First-principles data

- orthorhombic Mg2 N3 P1 (Cmc21, no. 36): Boltzmann equation in r²SCAN proportion of κL due to wave-like phonon tunnelling at 300 K (Boltzmann equation, r2SCAN) 1.50 %, lattice thermal conductivity anisotropy ratio κ_max/κ_min at 300 K (BTE, r2SCAN) 1.38, 300 K lattice thermal conductivity (LTC) in the lowest-κ direction from r2SCAN Boltzmann transport calculations 22.15 W/mK, ⟨Γ/ω⟩ (phonon BTE, r2SCAN, 300 K) 0.90 %, lattice thermal conductivity (κxx + κyy + κzz)/3 at 300 K in r2SCAN 27.0 W/mK
- wurtz-kesterite copper zinc tin sulphide: Boltzmann equation in r²SCAN proportion of κL due to wave-like phonon tunnelling at 300 K (Boltzmann equation, r2SCAN) 2.00 %, lattice thermal conductivity anisotropy ratio κ_max/κ_min at 300 K (BTE, r2SCAN) 1.11, 300 K lattice thermal conductivity (LTC) in the lowest-κ direction from r2SCAN Boltzmann transport calculations 8.00 W/mK, ⟨Γ/ω⟩ (phonon BTE, r2SCAN, 300 K) 2.24 %, lattice thermal conductivity (κxx + κyy + κzz)/3 at 300 K in r2SCAN 8.37 W/mK; vs measured: Cu2ZnSnS4 (I-4): thermal conductivity = 4.72 W/(m K) (300 K)
- monoclinic Al1 As1 Ga2 Se3 (Cm, no. 8): Boltzmann equation in r²SCAN proportion of κL due to wave-like phonon tunnelling at 300 K (Boltzmann equation, r2SCAN) 0.47 %, lattice thermal conductivity anisotropy ratio κ_max/κ_min at 300 K (BTE, r2SCAN) 2.39, 300 K lattice thermal conductivity (LTC) in the lowest-κ direction from r2SCAN Boltzmann transport calculations 6.29 W/mK, ⟨Γ/ω⟩ (phonon BTE, r2SCAN, 300 K) 0.68 %, lattice thermal conductivity (κxx + κyy + κzz)/3 at 300 K in r2SCAN 9.9 W/mK
- GaSbS4 (P2/m): Boltzmann equation in r²SCAN+rVV10 proportion of κL due to wave-like phonon tunnelling at 300 K (Boltzmann equation, r2SCAN) 2.89 %, lattice thermal conductivity anisotropy κ_max/κ_min at 300 K (dispersion-corrected r2SCAN) 4.39, 300 K lattice thermal conductivity (LTC) in the lowest-κ direction from r2SCAN Boltzmann transport calculations 1.92 W/mK, average frequency-normalised phonon broadening at 300 K from r2SCAN including dispersion interactions 3.0 %, direction-averaged lattice contribution to the thermal conductivity at 300 K from Boltzmann transport theory at the r2SCAN level 5.81 W/mK
- orthorhombic ordered ZnTe0.8S0.2 (Imm2, no. 44): Boltzmann equation in r²SCAN+rVV10 proportion of κL due to wave-like phonon tunnelling at 300 K (Boltzmann equation, r2SCAN) 1.27 %, lattice thermal conductivity anisotropy κ_max/κ_min at 300 K (dispersion-corrected r2SCAN) 1.28, smallest principal value of the lattice thermal conductivity tensor at 300 K from r²SCAN with van der Waals interactions 7.91 W/mK, average frequency-normalised phonon broadening at 300 K from r2SCAN including dispersion interactions 1.3 %, direction-averaged lattice contribution to the thermal conductivity at 300 K from Boltzmann transport theory at the r2SCAN level 9.02 W/mK
- monoclinic calcium monoaluminate (P21/m, no. 11): Boltzmann equation in r²SCAN proportion of κL due to wave-like phonon tunnelling at 300 K (Boltzmann equation, r2SCAN) 3.25 %, lattice thermal conductivity anisotropy ratio κ_max/κ_min at 300 K (BTE, r2SCAN) 1.78, 300 K lattice thermal conductivity (LTC) in the lowest-κ direction from r2SCAN Boltzmann transport calculations 12.15 W/mK, mean phonon Γ/ω (r2SCAN, 300 K) 1.1 %, direction-averaged lattice contribution to the thermal conductivity at 300 K from Boltzmann transport theory at the r2SCAN level 16.68 W/mK
- monoclinic Al2 O7 Si2 (P21/c, no. 14): Boltzmann equation in r²SCAN proportion of κL due to wave-like phonon tunnelling at 300 K (Boltzmann equation, r2SCAN) 2.73 %, r2SCAN anisotropy ratio (max/min) of the lattice thermal conductivity κL at 300 K 1.26, lowest directional κL at 300 K (r2SCAN) 16.84 W/mK, mean phonon Γ/ω (r2SCAN, 300 K) 1.0 %, direction-averaged lattice contribution to the thermal conductivity at 300 K from Boltzmann transport theory at the r2SCAN level 18.98 W/mK
- rhombohedral lutetium carbodiimide (R-3c, no. 167): Boltzmann equation in r²SCAN proportion of κL due to wave-like phonon tunnelling at 300 K (Boltzmann equation, r2SCAN) 9.05 %, lattice thermal conductivity anisotropy ratio κ_max/κ_min at 300 K (BTE, r2SCAN) 1.66, 300 K lattice thermal conductivity (LTC) in the lowest-κ direction from r2SCAN Boltzmann transport calculations 2.81 W/mK, ⟨Γ/ω⟩ (phonon BTE, r2SCAN, 300 K) 2.72 %, lattice thermal conductivity (κxx + κyy + κzz)/3 at 300 K in r2SCAN 3.42 W/mK
- α-trizinc diphosphate: Boltzmann equation in r²SCAN proportion of κL due to wave-like phonon tunnelling at 300 K (Boltzmann equation, r2SCAN) 13.42 %, lattice thermal conductivity anisotropy ratio κ_max/κ_min at 300 K (BTE, r2SCAN) 1.58, 300 K lattice thermal conductivity (LTC) in the lowest-κ direction from r2SCAN Boltzmann transport calculations 1.66 W/mK, ⟨Γ/ω⟩ (phonon BTE, r2SCAN, 300 K) 2.94 %, direction-averaged lattice contribution to the thermal conductivity at 300 K from Boltzmann transport theory at the r2SCAN level 2.27 W/mK, r²SCAN κl,avg at T = 300 K and grain size d = 20 nm 1.29 W/mK
- monoclinic ordered ZnTe0.5S0.5 (Cm, no. 8): Boltzmann equation in r²SCAN proportion of κL due to wave-like phonon tunnelling at 300 K (Boltzmann equation, r2SCAN) 0.82 %, lattice thermal conductivity anisotropy ratio κ_max/κ_min at 300 K (BTE, r2SCAN) 1.27, 300 K lattice thermal conductivity (LTC) in the lowest-κ direction from r2SCAN Boltzmann transport calculations 9.62 W/mK, ⟨Γ/ω⟩ (phonon BTE, r2SCAN, 300 K) 1.69 %, lattice thermal conductivity (κxx + κyy + κzz)/3 at 300 K in r2SCAN 10.9 W/mK
- YV3O9 (P21/m): Boltzmann equation in r²SCAN proportion of κL due to wave-like phonon tunnelling at 300 K (Boltzmann equation, r2SCAN) 24.23 %, r2SCAN anisotropy ratio (max/min) of the lattice thermal conductivity κL at 300 K 1.86, lowest directional κL at 300 K (r2SCAN) 1.41 W/mK, mean phonon Γ/ω (r2SCAN, 300 K) 3.2 %, direction-averaged lattice contribution to the thermal conductivity at 300 K from Boltzmann transport theory at the r2SCAN level 2.19 W/mK
- Au2InGaO4 (P-3m1): Boltzmann equation in r²SCAN proportion of κL due to wave-like phonon tunnelling at 300 K (Boltzmann equation, r2SCAN) 1.27 %, lattice thermal conductivity anisotropy ratio κ_max/κ_min at 300 K (BTE, r2SCAN) 1.80, 300 K lattice thermal conductivity (LTC) in the lowest-κ direction from r2SCAN Boltzmann transport calculations 11.90 W/mK, ⟨Γ/ω⟩ (phonon BTE, r2SCAN, 300 K) 1.98 %, lattice thermal conductivity (κxx + κyy + κzz)/3 at 300 K in r2SCAN 15.1 W/mK
- cubic ordered Mg0.75Zn0.25Te (P-43m, no. 215): Boltzmann equation in r²SCAN proportion of κL due to wave-like phonon tunnelling at 300 K (Boltzmann equation, r2SCAN) 0.98 %, lattice thermal conductivity anisotropy ratio κ_max/κ_min at 300 K (BTE, r2SCAN) 1.00, 300 K lattice thermal conductivity (LTC) in the lowest-κ direction from r2SCAN Boltzmann transport calculations 11.65 W/mK, ⟨Γ/ω⟩ (phonon BTE, r2SCAN, 300 K) 0.92 %, lattice thermal conductivity (κxx + κyy + κzz)/3 at 300 K in r2SCAN 11.6 W/mK
- Be2PbSiAs4 (I-4): Boltzmann equation in r²SCAN proportion of κL due to wave-like phonon tunnelling at 300 K (Boltzmann equation, r2SCAN) 0.17 %, mean phonon Γ/ω (r2SCAN, 300 K) 0.4 %
- chalcopyrite ZnSiSb2: Boltzmann equation in r²SCAN+rVV10 proportion of κL due to wave-like phonon tunnelling at 300 K (Boltzmann equation, r2SCAN) 0.62 %, lattice thermal conductivity anisotropy ratio κ_max/κ_min at 300 K (BTE, r2SCAN) 1.07, 300 K lattice thermal conductivity (LTC) in the lowest-κ direction from r2SCAN Boltzmann transport calculations 20.45 W/mK, ⟨Γ/ω⟩ (phonon BTE, r2SCAN, 300 K) 0.56 %, mean phonon thermal conductivity κph at 300 K calculated using r2SCAN with van der Waals corrections 21.3 W/mK
- trigonal Al1 C1 N1 Si1 (P3m1, no. 156): Boltzmann equation in r²SCAN proportion of κL due to wave-like phonon tunnelling at 300 K (Boltzmann equation, r2SCAN) 0.02 %, lattice thermal conductivity anisotropy ratio κ_max/κ_min at 300 K (BTE, r2SCAN) 1.44, 300 K lattice thermal conductivity (LTC) in the lowest-κ direction from r2SCAN Boltzmann transport calculations 231.84 W/mK, mean phonon Γ/ω (r2SCAN, 300 K) 0.2 %, lattice thermal conductivity (κxx + κyy + κzz)/3 at 300 K in r2SCAN 300.16 W/mK
- chalcopyrite zinc silicon diarsenide: Boltzmann equation in r²SCAN proportion of κL due to wave-like phonon tunnelling at 300 K (Boltzmann equation, r2SCAN) 0.72 %, lattice thermal conductivity anisotropy ratio κ_max/κ_min at 300 K (BTE, r2SCAN) 1.08, 300 K lattice thermal conductivity (LTC) in the lowest-κ direction from r2SCAN Boltzmann transport calculations 20.90 W/mK, ⟨Γ/ω⟩ (phonon BTE, r2SCAN, 300 K) 0.46 %, lattice thermal conductivity (κxx + κyy + κzz)/3 at 300 K in r2SCAN 22.01 W/mK; vs measured: thermal conductivity = 14 W/(m K) (300 K)
- monoclinic ordered CuAlTe1.5Se0.5 (C2, no. 5): Boltzmann equation in r²SCAN proportion of κL due to wave-like phonon tunnelling at 300 K (Boltzmann equation, r2SCAN) 0.92 %, lattice thermal conductivity anisotropy ratio κ_max/κ_min at 300 K (BTE, r2SCAN) 1.15, 300 K lattice thermal conductivity (LTC) in the lowest-κ direction from r2SCAN Boltzmann transport calculations 7.07 W/mK, ⟨Γ/ω⟩ (phonon BTE, r2SCAN, 300 K) 1.46 %, direction-averaged lattice contribution to the thermal conductivity at 300 K from Boltzmann transport theory at the r2SCAN level 7.69 W/mK
- LiAlTe2 (I-42d): Boltzmann equation in r²SCAN proportion of κL due to wave-like phonon tunnelling at 300 K (Boltzmann equation, r2SCAN) 1.31 %, lattice thermal conductivity anisotropy ratio κ_max/κ_min at 300 K (BTE, r2SCAN) 1.34, lowest directional κL at 300 K (r2SCAN) 6.41 W/mK, ⟨Γ/ω⟩ (phonon BTE, r2SCAN, 300 K) 1.13 %, direction-averaged lattice contribution to the thermal conductivity at 300 K from Boltzmann transport theory at the r2SCAN level 7.14 W/mK
- ZrOTe (P4/nmm): Boltzmann equation in r²SCAN+rVV10 proportion of κL due to wave-like phonon tunnelling at 300 K (Boltzmann equation, r2SCAN) 1.00 %, lattice thermal conductivity anisotropy κ_max/κ_min at 300 K (dispersion-corrected r2SCAN) 6.47, 300 K lattice thermal conductivity (LTC) in the lowest-κ direction from r2SCAN Boltzmann transport calculations 2.10 W/mK, average frequency-normalised phonon broadening at 300 K from r2SCAN including dispersion interactions 1.7 %, direction-averaged lattice contribution to the thermal conductivity at 300 K from Boltzmann transport theory at the r2SCAN level 9.77 W/mK
- tetragonal As1 Ba4 O1 Sb1 (I4mm, no. 107): Boltzmann equation in r²SCAN+rVV10 proportion of κL due to wave-like phonon tunnelling at 300 K (Boltzmann equation, r2SCAN) 16.21 %, lattice thermal conductivity anisotropy ratio κ_max/κ_min at 300 K (BTE, r2SCAN) 1.46, 300 K lattice thermal conductivity (LTC) in the lowest-κ direction from r2SCAN Boltzmann transport calculations 0.63 W/mK, ⟨Γ/ω⟩ (phonon BTE, r2SCAN, 300 K) 6.09 %, mean phonon thermal conductivity κph at 300 K calculated using r2SCAN with van der Waals corrections 0.825 W/mK
- orthorhombic Dy3 Te2 Tl1 (Immm, no. 71): Boltzmann equation in r²SCAN proportion of κL due to wave-like phonon tunnelling at 300 K (Boltzmann equation, r2SCAN) 1.38 %, ⟨Γ/ω⟩ (phonon BTE, r2SCAN, 300 K) 0.64 %
- monoclinic Ba1 O12 P2 W2 (P21/c, no. 14): Boltzmann equation in r²SCAN proportion of κL due to wave-like phonon tunnelling at 300 K (Boltzmann equation, r2SCAN) 8.70 %, lattice thermal conductivity anisotropy ratio κ_max/κ_min at 300 K (BTE, r2SCAN) 2.15, 300 K lattice thermal conductivity (LTC) in the lowest-κ direction from r2SCAN Boltzmann transport calculations 2.09 W/mK, ⟨Γ/ω⟩ (phonon BTE, r2SCAN, 300 K) 1.61 %, lattice thermal conductivity (κxx + κyy + κzz)/3 at 300 K in r2SCAN 2.9 W/mK
- HgCd3S4 (P-43m): Boltzmann equation in r²SCAN+rVV10 proportion of κL due to wave-like phonon tunnelling at 300 K (Boltzmann equation, r2SCAN) 5.93 %, lattice thermal conductivity anisotropy ratio κ_max/κ_min at 300 K (BTE, r2SCAN) 1.00, 300 K lattice thermal conductivity (LTC) in the lowest-κ direction from r2SCAN Boltzmann transport calculations 2.01 W/mK, ⟨Γ/ω⟩ (phonon BTE, r2SCAN, 300 K) 2.54 %, direction-averaged lattice contribution to the thermal conductivity at 300 K from Boltzmann transport theory at the r2SCAN level 2.01 W/mK